Simulation summary

ferroelectric orthorhombic zirconium(IV) oxide by PBEsol -> density 6.069 g/cm³, ⟨dNN⟩ 2.068 angstrom, cell parameter a 5.259 angstrom, b-axis length 5.054 angstrom, lattice parameter c 5.074 angstrom, shortest interatomic distance involving Zr 2.037 angstrom [experimental value: a = 5.26, b = 5.068, c = 5.077 Å (diffraction, on the paper's own axes); ZrO2 (phase not stated): density = 6 g/cm³ (ceramic)]
HgMg₅Te₆ (Cm, no. 8) by r2SCAN -> density 4.428 g/cm³, ⟨dNN⟩ 2.799 angstrom, cell parameter a 7.935 angstrom, b-axis length 13.74 angstrom, lattice parameter c 7.936 angstrom, conventional unit cell angle β 109.5 deg